First-principles data

DFT-PBEsol gives Ba4Zn3CdSn4 [Imm2] a ΔH_f of -0.5 eV/atom. DFT-r2SCAN gives Ca3AuN [Pm-3m] a volume of 22 Å³/atom. In the lab, Ca3AuN (Pm-3m) shows a volume of 22.42 Å³/atom (diffraction). DFT (LDA) predicts that GaAl2N2P [Cm] (remark: doubtful: the gap is so narrow that the bands may be crossed or inverted) has a calculated band gap of 0.1 eV. AM05 gives In2BNP2 [Cm] (-2.25% uniaxial strain along [001], other dimensions held) a mean density of states in a window of roughly ±0.2 eV centred on E_F of 0.040 states/eV per atom. DFT-PBEsol predicts that Nb8In [Fmmm] has a calculated band gap of 0.0 eV. DFT-PBEsol gives IrPt2 [Immm] (remark: without LO-TO splitting) a highest Γ-point phonon frequency of 167 1/cm. DFT-r2SCAN predicts that TaNi6Al [P4/mmm] has a mean density of states in a window of roughly ±0.2 eV centred on E_F of 0.190 states/eV per atom. DFT-PBEsol predicts that Ba2SbAsO7 [Imma] has a hole effective mass (harmonic mean over directions) of 1.369 mₑ, a Voigt–Reuss–Hill shear modulus of 77.39 GPa, a Hill-averaged Young's modulus of 195.2 GPa, a largest normal-mode wavenumber at the simulation cell's Brillouin-zone center of 729.4 1/cm, a VRH Poisson's ratio of 0.261 and a polycrystalline longitudinal sound velocity of 6.127 km/s. DFT-HSE06 predicts that MgHg2Zn2Se5 [I-4m2] has a calculated lowest direct band-gap energy E_dir of 1.339 eV. DFT-PBEsol predicts that Zn2In3AlO8 [R-3m] (remark: doubtful) has a hole effective mass (harmonic mean over directions) of 1.322 mₑ. PBE0 predicts that AlN [F-43m] (+1.5% uniaxial strain along [111], other dimensions held) has a calculated band gap of 5.2 eV. Experimentally, unstrained AlN (zinc blende, F-43m) has a band gap of 5.34 eV (indirect). DFT-PBEsol gives V2MoRu [Fm-3m] a ΔH_f of -0.3 eV/atom. DFT (LDA) predicts that MgPtAl5 [P4/mmm] has a volume of 17 Å³/atom. v2-sregTM predicts that InGa2AlSb4 [P-42m] has an effective mass of electrons of 0.04 mₑ. MACE-MPA-0 (machine-learned potential) gives CaAg2SiSe2S2 [C2] a Voigt–Reuss–Hill shear modulus of 9.00 GPa, a Hill-averaged Young's modulus of 24.77 GPa, a largest normal-mode wavenumber at the simulation cell's Brillouin-zone center of 471.1 1/cm, an excess enthalpy over a mechanical mixture of I222 CaAg2SiSe4 and I222 CaAg2SiS4 of 8.043 meV/atom, a VRH Poisson's ratio of 0.376 and a polycrystalline longitudinal sound velocity of 3.143 km/s. PET-OMAD-S (machine-learned potential) gives Ti4Nb3 [R-3m] (remark: doubtful: it relaxed to a cell whose proportions differ from the given one's by over 8%) a ΔH_f of 0.1 eV/atom.